DFT results

| formula | symmetry | system | method | remark | result | measured |
|---|---|---|---|---|---|---|
| AlY₂ScO₆ | P6̄m2, No. 187 | - | r²SCAN+rVV10 | - | computed direct band gap 3.615 eV | - |
| AgLi₂Sb | Cmcm, No. 63 | - | WC | - | volume per atom 20.1 A^3/atom | AgLi2Sb (F-43m): volume 17.83 Å³/atom (diffraction) |
| ordered Mg₀.₇₅Zn₀.₂₅O | P4/mmm, No. 123 | - | RPBE | - | compression modulus 148 GPa | - |
| TiSiC2 | P63mc | -1% biaxial strain in the (0001) plane | PET-OMAD-S (machine-learned potential) | - | strain energy 2.415 meV atom⁻¹; average in-plane stress (tensile positive) -3.434 GPa | - |
| Cr₂Ca₂O₅ | Pbam, No. 55 | - | DFT-r2SCAN | not the ground state | magnetization M 0.67 μ_B/atom | - |
| PtCuIrRu | P4mm, No. 99 | - | rSCAN | - | electronic DOS in a window of about ±0.2 eV centered on the Fermi energy 0.643 states/eV per atom; mean Fermi speed 4.935 10⁵ m/s | - |
| MnLiAs | P4/nmm, No. 129 | +2% uniaxial strain along [110], other dimensions held | PET-OMat-S (machine-learned potential) | - | strain energy 2.790 meV atom⁻¹; uniaxial stress (+ tensile, − compressive) 2.878 GPa | - |
| ordered MnSe₀.₅Te₀.₅ | Cm, No. 8 | - | DFT-PBEsol | - | length of lattice vector a 7.148 angstrom; b-axis lattice constant 4.219 angstrom; c-axis lattice parameter 7.060 angstrom; theoretical density 5.164 g cm⁻³; mean NN distance 2.501 angstrom; ∠(a, c) of the conventional cell 107.1 deg | - |